{"formula": "Cs2 Ge1 Se2 Te1", "sg": "C2/m", "xc": "HSE", "cell volume per atom [Å³/atom]": 42.4}
{"formula": "Ba1 Cu2 P4", "sg": "Fddd", "xc": "r²SCAN", "cell volume per atom [Å³/atom]": 18.8}
{"formula": "Bi2 Cr3 O12", "sg": "C2/c", "xc": "HSE", "calculated E_g^dir [eV]": 2.45, "calculated band-gap energy (incl. SOC) [eV]": 2.30}
{"formula": "La4 O13 Si4", "sg": "Pc", "xc": "r²SCAN", "calculated energy gap [eV]": 4.55}
{"formula": "CuIn5S8", "sg": "R-3m", "measured": "Cu0.5In2.5S4 (alloy, spinel, Fd-3m): density 4.85 g/cm³ (X-ray density); CuIn5S8 (alloy, Fd-3m): smallest direct gap 1.62 eV (300 K, photoresponse edge of a surface barrier)", "xc": "HSEsol", "calculated E_g^dir [eV]": 1.45, "density [g/cc]": 4.92, "E_hull (compound itself excluded from the hull) [meV per atom]": 11}
{"formula": "BaPdPt2", "sg": "R-3m", "xc": "r²SCAN", "magnetization M [μ_B/atom]": 0.00}
{"formula": "CuAl2PN4", "sg": "Pnma", "xc": "an optimally tuned hybrid (PBE-based, with a spin-orbit correction)", "excess of the minimum direct energy gap over E_g as predicted by the optimally tuned hybrid [eV]": 0.54}
{"formula": "Cu2 P2 Th1", "sg": "P-3m1", "xc": "r²SCAN", "magnetization M [μ_B/atom]": 0.00}
{"formula": "VCoB3", "sg": "Cmcm", "case": "(010) surface, no spin", "xc": "r²SCAN", "work function [eV]": 5.08}
{"formula": "Cd6 Cs4 S9", "sg": "P1", "xc": "r²SCAN", "enthalpy of formation [eV per atom]": -0.98}
{"formula": "F1 Gd1 O15 Zr7", "sg": "P1", "case": "temperature: 1000", "xc": "PET-OMat, by classical dynamics", "average linear CTE (300–1000 K, MD with a universal MLIP) [ppm/K]": 11.8}
{"formula": "As6 Cu1 Ga1 Mg1 Sn3", "sg": "P21", "xc": "r²SCAN", "calculated energy gap [eV]": 0.00}
{"formula": "Ge7 Hf1 Se16(101)", "sg": "P-4", "xc": "r2SCAN+rVV10", "surface energy σ [J m-2]": 0.52}
{"formula": "Ba2 O12 Re2 W1", "sg": "C2/c", "xc": "GGA-PBEsol", "magnetization M [μ_B/atom]": 0.00}
{"formula": "Ge2 O5 Zn1", "sg": "Cmcm", "xc": "HSE", "enthalpy of formation [eV per atom]": -1.58}
{"formula": "Cd3 O5 Si1", "sg": "R3m", "xc": "r²SCAN", "enthalpy of formation [eV per atom]": -1.83}
{"formula": "Co2Pt3Ga", "sg": "Immm", "xc": "r²SCAN", "enthalpy of formation [eV per atom]": -0.35}
{"formula": "Hf4 O1 V2", "sg": "Fd-3m", "xc": "a learned potential, on slabs that it relaxed and DFT didn't", "⟨γ⟩_Wulff (MLIP-relaxed slabs, not DFT-relaxed) [J m-2]": 2.09, "area fraction of the dominant facet family in the Wulff shape (MLIP-relaxed slabs, no DFT relaxation) [%]": 32, "equilibrium morphology flatness from MLFF-optimised slabs without DFT re-optimisation": 1, "elongation of the equilibrium crystal shape from slabs relaxed with a machine-learned potential rather than DFT": 1, "Wulff shape sphericity (MLIP-relaxed slabs, no DFT relaxation)": 0.97}
{"formula": "Ga3 Ir3 Ni2", "sg": "P4/mmm", "xc": "r²SCAN", "magnetization M [μ_B/atom]": 0.00}
{"formula": "Al4 S20 Sn3 Ta3", "sg": "P1", "xc": "r²SCAN", "calculated energy gap [eV]": 0.00}
{"formula": "La5Ta2O12", "sg": "C2/m", "xc": "PBE0", "calculated energy gap [eV]": 2.46}
{"formula": "B1 Pt3(101)", "sg": "P2221", "xc": "r²SCAN", "work function [eV]": 5.26}
{"formula": "As4 Cr1 Fe3", "sg": "P-42m", "xc": "r²SCAN", "bulk modulus K [GPa]": 18}
{"formula": "Cd1 Li2 Si1 Te4", "sg": "C2/m", "xc": "HSE06+D3", "calculated energy gap [eV]": 0.67}
{"formula": "CuAlTe2", "sg": "I-42d", "measured": "band gap 2.06 eV (approximate)", "xc": "HSE", "calculated energy gap [eV]": 2.26}
{"formula": "CuPt-ordered InGaP2", "sg": "R3m", "measured": "band gap 1.85 eV (CuPt-ordered, 298 K, ordered alloy, smallest gap observed)", "xc": "r2SCANh", "calculated E_g^dir [eV]": 1.60, "calculated band-gap energy (incl. SOC) [eV]": 1.57, "density [g/cc]": 4.48, "E_hull (compound itself excluded from the hull) [meV per atom]": 43}
{"formula": "β-Si3N4", "sg": "P63/m", "case": "(11-20) surface", "measured": "Si3N4 (amorphous): electron affinity 2.1 eV", "xc": "band alignment in G0W0 (on r2SCAN's bands)", "G₀W₀ ionization energy (IE) of the lowest-energy facet [eV]": 7.42, "G0W0 electron affinity [eV]": 0.67}
{"formula": "Bi4Sb3Cl21", "sg": "R3", "xc": "HSE", "calculated E_g^dir [eV]": 3.25, "calculated band-gap energy (incl. SOC) [eV]": 2.26}
{"formula": "Lu8 N6 Zr7", "sg": "P-31m", "xc": "r²SCAN", "G [GPa]": 63, "Young's modulus E [GPa]": 160}
{"formula": "Re4 Y1 Zr1(20-21)", "sg": "P63mc", "xc": "r²SCAN", "surface energy σ [J m-2]": 2.71}
{"formula": "Ag1 Al1 P2 S6", "sg": "P21", "xc": "HSE", "calculated E_g^dir [eV]": 3.12}
{"formula": "Ba1 Ge2 N1 Sc2 Th1", "sg": "P4/nmm", "xc": "r²SCAN", "magnetization M [μ_B/atom]": 0.00}